monoclinic Mg2Mn3F10 [No. 12], temperature: 300 by Boltzmann equation in PET-OMat, on a structure that the potential relaxed and DFT didn't -> share of the lattice thermal conductivity that is tunnelling between modes at 300 K by the Boltzmann equation in a learned potential 11.08 %, share of the heat-carrying phonons' scattering that is by four-phonon collisions at 300 K by the Boltzmann equation in a learned potential 9.6 %, free path beyond which half of the heat is carried at 300 K by the Boltzmann equation in a learned potential 14.5 nm, lattice thermal conductivity along a at 300 K by the Boltzmann equation in a learned potential 4.23 W/(m K), lattice thermal conductivity along b at 300 K by the Boltzmann equation in a learned potential 8.51 W/(m K), lattice thermal conductivity along c at 300 K by the Boltzmann equation in a learned potential 4.39 W/(m K)
tetragonal BaHfN2 [No. 129] by DD-RSH-CAM with spin-orbit coupling -> theoretical band gap 2.5 eV; vs expt.: band gap 2.17 eV (polycrystal, optical absorption edge)
orthorhombic gallium(III) oxide [No. 36] by r²SCAN -> hydrostatic piezoelectric coefficient 0.2 pC/N, least principal strain coefficient in a field along the polar axis -2.3 pC/N, largest piezoelectric shear coefficient 23.7 pC/N, largest coupling of a shear thickness vibration 15.7 %
KZnGa3P4 [P3m1] by GGA-PBEsol -> shear modulus 36 GPa, Young's modulus 90 GPa
Ni2RhIr2 [C2/m] by r2SCAN+rVV10 -> largest atomic moment 0.65 μB, magnetisation 0.00 T, size of the spin polarisation at Fermi level 0.00 %, lead of parallel spins over the best other order -5 meV per magnetic atom
rhombohedral BaPb3Dy2Ta2O12 [No. 146] by HSE (remark: 4f levels left out) -> theoretical band gap 4.3 eV
B25C6N25 [Pm] by HSE -> theoretical band gap 3.5 eV
tetragonal CoMn4N5 [No. 87] by r²SCAN -> bulk modulus 237 GPa
Mn4GeSi3 [Pm] by r²SCAN -> density 5.69 g/cm³, energy above competing phases 137 meV/atom, cohesive energy 4.03 eV/atom, states at Fermi level 0.34 per eV per atom
LiSi2As3 [Cmc21] by r2SCAN+rVV10 -> formation energy -0.3 eV per atom
GeSbTe [P3m1], temperature: 300, bands: hse06, carriers: electrons, doping: 19 by AMSET without the carriers' screening of phonons (r2SCAN's bands fitted to HSE06's, with spin-orbit coupling) -> Seebeck coefficient with 10¹⁹ electrons per cm³ at 300 K by AMSET -186 μV/K, peak power factor with electrons at 300 K by AMSET along the best axis 76.0 μW/(cm K²), ratio of the best axis's peak power factor with electrons at 300 K by AMSET to the worst axis's at that doping 1.6
tetragonal ZnCoS2 [No. 115] by Boltzmann equation in r2SCAN -> share of the lattice thermal conductivity that is tunnelling between modes at 300 K by the Boltzmann equation in r2SCAN 0.68 %, mean width of the phonons, as a share of their frequency, at 300 K by the Boltzmann equation in r2SCAN 1.28 %